Computed values

PBE0 predicts that NaAsH2 (space group Cm, no. 8) has a computed band gap of 2.9 eV.
hybrid DFT (HSE06) gives Na2YBiTe2Se2 (space group P2/m) a computed band gap of 2.2 eV.
DFT (PBEsol) gives In5AlP6 (space group Pmm2, no. 25) (with the lattice vectors of In5AlAs6) a computed band gap of 0.3 eV.
BLYP gives ferroelectric LiNbO3 (space group R3c) (-1% biaxial strain in the (0001) plane) a computed band gap of 3.3 eV. As measured, unstrained LiNbO3 (R3c) has a band gap of 4.09 eV (UV absorption edge).
HSEsol gives Hf2Zr3MoN6 (space group P-62m, no. 189) a computed band gap of 0.0 eV.
hybrid DFT (HSE06) gives Bi2Te2Se (space group Immm) a computed band gap of 0.5 eV. In experiments on Bi2Te2Se (R-3m), the band gap is 0.3 eV.
hybrid DFT (HSE06) gives Al3NP2 (space group P3m1, no. 156) (under an applied pressure of 10 GPa) a computed band gap of 1.0 eV.
hybrid DFT (HSE06) predicts that Zr2SnSe3Te3 (space group P3m1, no. 156) (with the lattice vectors of Zr2TiSe3Te3) has a computed band gap of 0.0 eV.
PBEsol0 predicts that t-ZrO2 (strained +1.5% in shear between [100] and [001]) has a computed band gap of 6.4 eV. As measured, unstrained ZrO2 (tetragonal, P42/nmc) has a band gap of 5.8 eV.
hybrid DFT (HSE06) gives La2GaSn (space group Amm2) (on the lattice of Sr2GaSn) a computed band gap of 0.0 eV.
DFT (LDA) predicts that CoPdNi2In (space group P3m1, no. 156) has a computed band gap of 0.0 eV.
DFT (PBEsol) predicts that AlRhF6 (space group R-3, no. 148) (uniaxially strained by +3% along [1-100], zero transverse strain) has a computed band gap of 1.7 eV.
hybrid DFT (HSE06) predicts that Sc3SbGa4O12 (space group P2, no. 3) has a computed band gap of 3.8 eV.
WC gives Y2RhGa3 (space group Cm, no. 8) a computed band gap of 0.0 eV.
DFT (r2SCAN) gives Co3RuGeSi3 (space group R3) a computed band gap of 0.0 eV.
hybrid DFT (HSE06) predicts that Mg4SSeTe2 (space group P3m1, no. 156) has a computed band gap of 2.5 eV.
rev-vdW-DF2 gives SiPt (space group Pm-3m, no. 221) a computed band gap of 0.0 eV. When SiPt (B31, Pnma) is measured, the band gap is 0 eV (a metal, no gap).
hybrid DFT (HSE06) predicts that ordered Ga0.2Al0.8P (space group I-4, no. 82) has a computed band gap of 2.3 eV.
hybrid DFT (HSE06) predicts that GaAlAsSb (space group P3m1, no. 156) has a computed band gap of 0.9 eV.
HISS predicts that TiNbN (space group P4/nmm, no. 129) has a computed band gap of 0.0 eV.
MN15-L gives Pb5SSe3Te (space group I4mm, no. 107) (uniaxially strained by -2.25% along [001], zero transverse strain) a computed band gap of 0.5 eV.
PBEsol+DMFT predicts that ReB2-type RuB2 (space group P63/mmc) (+1% uniaxial strain along [0001]) has a computed band gap of 0.0 eV. As measured, unstrained RuB2 (orthorhombic layered, puckered boron honeycomb, Pmmn) has a band gap of 0 eV (metallic, no gap).
DFT (PBEsol) predicts that LuSi2NbO8 (space group I-4m2, no. 119) has a computed band gap of 2.8 eV.
DFT (r2SCAN) predicts that cubic Hf3N4 (space group I-43d) (+3% uniaxial strain along [110]) has a computed band gap of 1.4 eV. As measured, unstrained Hf3N4 (cubic Th3P4 type, I-43d) has a band gap of 1.8 eV (nearly direct; spectroscopy combined with theory, soft X-ray spectroscopy).